DFT results

## ScInGa2O6 (R3)
r²SCAN0 results
calculated minimum direct band gap: 5.488 eV

## MgTe (Fm-3m), +0.5% biaxial strain in the (001) plane
WC results
calculated minimum direct band gap: 2.196 eV
experimental value: unstrained MgTe (F-43m): band gap = 3.6 eV

## InGa2As3 (P3m1)
DFT (r2SCAN) results
calculated minimum direct band gap: 0.273 eV

## Bi3As3Te4Se2 (P3m1)
DFT-PBE results
remark: doubtful: the gap is so narrow that the bands may be crossed or inverted
calculated minimum direct band gap: 0.116 eV

## SnSiO4 (No. 65), (010)-plane biaxial strain: +1.2%
GW (G0W0@PBE) results
calculated minimum direct band gap: 3.800 eV

## H2TaNbO6 (No. 148)
mBJ results
calculated minimum direct band gap: 3.493 eV

## In2ClI (Amm2), +3.6% biaxial strain in the (001) plane, other dimensions held
rVV10 results
calculated minimum direct band gap: 1.352 eV

## Sr2TiSnO6 (No. 25)
DFT-PBEsol results
calculated minimum direct band gap: 2.905 eV